Simulation summary

crystal & space group & system & theory & remark & result & experiment \\
\hline
Fe6PtPd5 & P4/mmm & - & EAM (force field) & - & shear modulus (Hill average) 55.90 GPa; Young's modulus (Hill average) 151.9 GPa; elastic constant C11 276.5 GPa; elastic constant C12 110.0 GPa; elastic constant C13 161.7 GPa; elastic constant C33 202.2 GPa & - \\
InAl3As4 & Amm2 & - & HSE06@PBE & - & calculated smallest direct gap 1.969 eV & - \\
CuSn$_{3}$O$_{4}$ & P4/mmm, #123 & - & PBEsol & doubtful: it includes the strain energy of another functional's geometry & energy of formation -0.85 eV per atom & - \\
Zn$_{6}$S$_{4}$TeSe & R3, #146 & - & PBEsol & - & lattice constant a 6.749 Å; lattice constant c 19.20 Å; density 4.782 g/cm³; mean distance to the nearest neighbour 2.354 Å & - \\
Sn$_{3}$PbGe$_{4}$Si$_{4}$ & Cm, #8 & -1% uniaxial deformation along [010] & rev-vdW-DF2 & - & calculated band gap 0.00 eV & - \\
Zr4VN5 & R-3m & - & PET-OMat-S (machine-learned potential) & - & lowest optical phonon at the zone centre (negative if imaginary) 103.0 cm⁻¹ & - \\
lonsdaleite-type tin & - & biaxially strained by -3% in the (11$\bar{2}$0) plane & PBEsol & - & volume 33.6 Å³ per atom & unstrained Sn (I41/amd): volume 27.05 Å³/atom (diffraction) \\
B4Sb2AsP & P-42m & - & PBE & - & mean electron mass 0.32 electron masses & - \\
wurtzite magnesium oxide & P6$_{3}$mc, #186 & - & HSE06 & - & calculated smallest direct gap 4.981 eV & MgO (Fm-3m): band gap 7.8 eV (direct) \\
InSb$_{3}$Se$_{2}$Te$_{4}$ & Cm, #8 & - & PET-OMat-S+D3(BJ) (machine-learned potential) & - & bulk modulus 34 GPa & - \\
B1 indium nitride & - & 10 GPa & PBEsol & - & volume 12.0 Å³ per atom & InN (P63mc) at ambient pressure: volume 15.39 Å³/atom (diffraction) \\
hexagonal close-packed strontium & - & - & r2SCAN & - & volume 57.0 Å³ per atom & Sr (Fm-3m): volume 56.32 Å³/atom (diffraction) \\
TaSiC$_{2}$ & P6$_{3}$mc, #186 & - & PET-OMAD-S (machine-learned potential) & - & lowest optical phonon at the zone centre (negative if imaginary) 37.48 cm⁻¹ & - \\
wurtzite AlSb & P63mc & +1.6% biaxial strain in the (0001) plane & PBE & - & volume 30.8 Å³ per atom & unstrained AlSb (F-43m): volume 28.86 Å³/atom (diffraction) \\
γ-silicon nitride & Fd$\bar{3}$m, #227 & - & PBE & - & energy relative to the P63/m structure 147.2 meV/atom & - \\
LiAgB$_{2}$Si$_{2}$ & P$\bar{3}$m1, #164 & 4.5 GPa & WC & - & volume 12.6 Å³ per atom & - \\